[r2SCAN+rVV10] Na3Y3HfSe8 [R-3m]: convex hull distance ΔE_hull = 14 meV/atom, crystal binding energy relative to isolated atoms = 4.87 eV/atom, volumetric mass density = 4.85 g/cm³, energy of formation including the spin-orbit interaction = -1.889 eV/atom
[HSE06 hybrid DFT] C12H23Al2NO [#2]: calculated E_g (direct) = 5.05 eV, calculated SOC-corrected band gap = 5.03 eV
[r2SCAN meta-GGA] NbRh5Y2Zn2 [#127]: electron occupation of the 3d subshell per zinc atom = 9.9, occupied Zn 3d band center relative to the Fermi level = -7.35 eV
[r2SCAN+rVV10] Rb2PbBi2 [C2/m]: electron occupation of the 4p subshell per rubidium atom = 6.0, VBM-referenced center of mass of the occupied Rb 4p partial DOS = -12.26 eV, electron occupation of the 6s subshell per lead atom = 1.8, VBM-referenced center of mass of the occupied Pb 6s partial DOS = -8.27 eV, electron occupation of the 6p subshell per lead atom = 2.4, VBM-referenced center of mass of the occupied Pb 6p partial DOS = -2.13 eV
[HSE06 hybrid DFT] Na2O2Pd [#36]: calculated E_g (direct) = 3.84 eV, calculated SOC-corrected band gap = 3.37 eV
[r2SCAN meta-GGA] Ge2Pd2Y [#129]: mean Bader basin volume V_Bader of Y = 16.1 Å3, mean Bader basin volume V_Bader of Pd = 20.2 Å3, mean Bader basin volume V_Bader of Ge = 17.5 Å3
[r2SCAN+rVV10] La4PTe3 [R-3m]: EFG tensor eigenvalue V_zz for P = 0.37 ×10²¹ V/m², phosphorus electric field gradient (EFG) asymmetry parameter = 0.00
[r2SCAN meta-GGA] Li2MgW2O8 [P-1]: size of the Mg NMR quadrupolar coupling C_Q = 4.32 MHz, maximum magnesium nuclear quadrupole resonance (NQR) frequency = 1.17 MHz, EFG tensor eigenvalue V_zz for W = 25.3 ×10²¹ V/m², tungsten electric field gradient (EFG) asymmetry parameter = 0.49
[r2SCAN meta-GGA] Bi3HfTi3 [#148]: EFG tensor eigenvalue V_zz for Hf = 14.4 ×10²¹ V/m², hafnium electric field gradient (EFG) asymmetry parameter = 0.00, size of the Hf NMR quadrupolar coupling C_Q = 1175 MHz, maximum hafnium nuclear quadrupole resonance (NQR) frequency = 252 MHz, EFG tensor eigenvalue V_zz for Ti = 3.79 ×10²¹ V/m², titanium electric field gradient (EFG) asymmetry parameter = 0.78
[r2SCAN meta-GGA] AlNi4 [#87]: Ni 3d partial density of states at the Fermi level per eV per Ni atom = 0.96, Al 3p partial density of states at the Fermi level per eV per Al atom = 0.20
[r2SCAN meta-GGA] AgF6K2Mg [#123]: electron band mass = 0.52 m0
[r2SCAN meta-GGA] Cu2Ga2LaPt [#65]: ⟨q_Bader⟩(La) = 1.55 e, ⟨q_Bader⟩(Pt) = -1.26 e, ⟨q_Bader⟩(Cu) = -0.27 e, ⟨q_Bader⟩(Ga) = 0.12 e
[r2SCAN meta-GGA] CuO6Sr2Te [#87]: valence-band separation E_v1 − E_v2 within the VBM spin channel = 0.26 eV
[r2SCAN meta-GGA] FeGa5Rh6 [#65]: maximum ρλ over the transport axes = 42.3 ×10⁻¹⁶ Ω m²
[r2SCAN meta-GGA] AuZr [#123]: L* = 76, CIELAB a* = 5, yellowness (b*) = 7, CIE 1976 a,b chroma = 8
[r2SCAN meta-GGA] Cr2S3 [#2]: calculated E_g (direct) = 0.95 eV [expt.: Cr2S3 (R-3): band gap 0.98 eV (powder, UV-Vis absorption)]